First-principles data

crystal; symmetry; system; measured; functional; remark; result
rock-salt KCl; Fm-3m; -; band gap 8.7 eV; PBEsol+D3(BJ); -; "calculated max. energy gap near EF 5.034 eV; calculated energy of the lowest unoccupied state relative to the highest occupied state 5.034 eV"
CSi7(010); Cm; 7.3 Å thick film; -; r2SCAN; -; γ_surf 1.35 J/m2
GaInO6Zn3; R3m; neutral Zn vacancy (V_Zn) (site 2 of 3), 33 atoms per supercell; -; PBE; doubtful: the moment doesn't fit the electron count, so bands are partly filled on this k-mesh; "net magnetic moment of the simulation cell (spin only) 1.843 μB; largest local spin magnetic moment μ_spin 0.278 μB"
MoReS4; Pm; -; -; rev-vdW-DF2; -; electronic density of states near the Fermi level (within about 0.2 eV) 0.489 states/eV per atom
Hg4SSeTe2; Pm; -; -; PBEsol; -; formation energy per atom -0.15 eV atom⁻¹
AlN3ScY; P1; Ti atom occupying a Sc lattice site (Ti_Sc) (site 2 of 2), 1 out of 4; -; SevenNet-l3i5+D3(BJ) (machine-learned potential); -; ΔE_sub 0.66 eV
YCl; R-3m; sheet, 2 layers; -; LDA; -; DOS at EF 1.943 states/eV per atom
WHf2VO8; C222; -; -; TPSS; -; net spin moment 0.25 Bohr magnetons per atom
A-lanthanum oxide(001); -; 18.1 Å thick film; La2O3 (P-3m1): electron affinity 1.9 eV; PBEsol; -; electron affinity (EA) 1.61 eV
Ge4TeSe3; R3m; -; -; r2SCAN; -; V/N 25.1 Å3/atom
Al2InGa3As6; P31m; -; -; HSE06@PBE; -; calculated energy band gap 1.16 eV
BiLi2NbO6(11-20); R-3; 5.3 Å thick film; -; PBE; -; electron affinity (EA) 5.67 eV
rocksalt sodium fluoride(001); -; 11.4 Å thick film; -; PET-OMat-S+D3(BJ) (machine-learned potential); -; γ_surf 0.52 J/m2
cubic zinc selenide(110); -; 12.0 Å thick film; bulk ZnSe (zincblende, F-43m): band gap 2.82 eV (0 K); LDA; -; calculated energy band gap 1.59 eV
N4Nb3Ta; P-6m2; S atom occupying a N lattice site (S_N) (next to 6 Nb), 1 out of 16; -; PBEsol; -; electronic density of states near the Fermi level (within about 0.4 eV) 0.111 states/eV per atom
AsIn2Sb(11-20); P3m1; 9.0 Å thick film; -; PBE; -; "⟨dNN⟩ 2.706 angstrom; film thickness t from the outermost nuclear positions 7.687 angstrom; shortest interatomic distance 2.637 angstrom"